DFT results

| compound | space group | system | theory | result | observed |
|---|---|---|---|---|---|
| GaN | - | - | DFT (PBE) | elastic stiffness c33 345.8 GPa; elastic stiffness c44 88.79 GPa; ν_VRH 0.250; empirical-model Hv 15.48 GPa; polycrystalline longitudinal elastic wave velocity v_l 7.254 km s⁻¹; speed of sound (shear waves, polycrystal) 4.190 km s⁻¹ | C33 = 398 GPa (single crystal, 300 K), C44 = 101 GPa (wurtzite), Poisson's ratio = 0.18 (single crystal, 298 K), Vickers hardness = 12 GPa (295 K), longitudinal speed of sound = 7.8 km/s (from the single-crystal elastic constants), transverse speed of sound = 4.44 km/s (from the single-crystal elastic constants) |
| 1T-PtSe2 | P-3m1 | - | PBE+D3(BJ) | elastic stiffness c33 61.69 GPa; elastic stiffness c44 45.08 GPa | PtSe2 (layered, P-3m1): C33 = 31.8 GPa (film, low-frequency Raman and coherent phonon spectroscopy) |
| NaSnSb | No. 186 | - | RPBE | elastic stiffness c33 23.40 GPa; elastic stiffness c44 9.22 GPa; ν_VRH 0.276; polycrystalline longitudinal elastic wave velocity v_l 2.936 km s⁻¹; speed of sound (shear waves, polycrystal) 1.632 km s⁻¹; Debye characteristic temperature from elastic data 166.3 K | - |
| ordered Cd0.5Hg0.5S | No. 115 | - | DFT (PBE) | elastic stiffness c33 64.11 GPa; elastic stiffness c44 24.73 GPa; ν_VRH 0.357; polycrystalline longitudinal elastic wave velocity v_l 3.551 km s⁻¹; speed of sound (shear waves, polycrystal) 1.675 km s⁻¹; Debye characteristic temperature from elastic data 188.3 K | - |
| GaP | No. 166 | - | DFT (PBEsol) | elastic stiffness c33 188.8 GPa; elastic stiffness c44 45.94 GPa; ν_VRH 0.225; empirical-model Hv 7.950 GPa; polycrystalline longitudinal elastic wave velocity v_l 5.982 km s⁻¹; speed of sound (shear waves, polycrystal) 3.565 km s⁻¹ | GaP (F-43m): Poisson's ratio = 0.31 (single crystal), longitudinal speed of sound = 6.32 km/s (298 K), transverse speed of sound = 3.75 km/s; GaP (zincblende, F-43m): hardness = 9.22 GPa |
| CdS | No. 186 | keeping the CdSe lattice | DFT (PBEsol) | elastic stiffness c33 64.65 GPa; elastic stiffness c44 17.21 GPa; ν_VRH 0.247; polycrystalline longitudinal elastic wave velocity v_l 3.686 km s⁻¹; speed of sound (shear waves, polycrystal) 2.137 km s⁻¹; Debye characteristic temperature from elastic data 231.8 K | unstrained CdS (P63mc): C44 = 14.89 GPa (quoted from Bolef et al.), transverse speed of sound = 1.76 km/s, Debye temperature = 215 K (from elastic constants, low-temperature limit, T = 0); unstrained CdS (hexagonal, P63mc): Poisson's ratio = 0.38 (293 K, polycrystal average from single-crystal data); unstrained CdS (hexagonal, point group 6mm, P63mc): longitudinal speed of sound = 4500 m/s (single crystal, extensional mode); unstrained CdS (wurtzite, P63mc): C33 = 91.8 GPa |
| Al2InN3 | No. 164 | - | r2SCAN meta-GGA | elastic stiffness c33 568.5 GPa; elastic stiffness c44 145.4 GPa; ν_VRH 0.226; polycrystalline longitudinal elastic wave velocity v_l 8.681 km s⁻¹; speed of sound (shear waves, polycrystal) 5.168 km s⁻¹; Debye characteristic temperature from elastic data 799.0 K | - |
| ordered AlP0.5As0.5 | No. 156 | - | DFT (PBE) | elastic stiffness c33 154.6 GPa; elastic stiffness c44 34.53 GPa; ν_VRH 0.263; empirical-model Hv 6.341 GPa; polycrystalline longitudinal elastic wave velocity v_l 6.601 km s⁻¹; speed of sound (shear waves, polycrystal) 3.744 km s⁻¹ | - |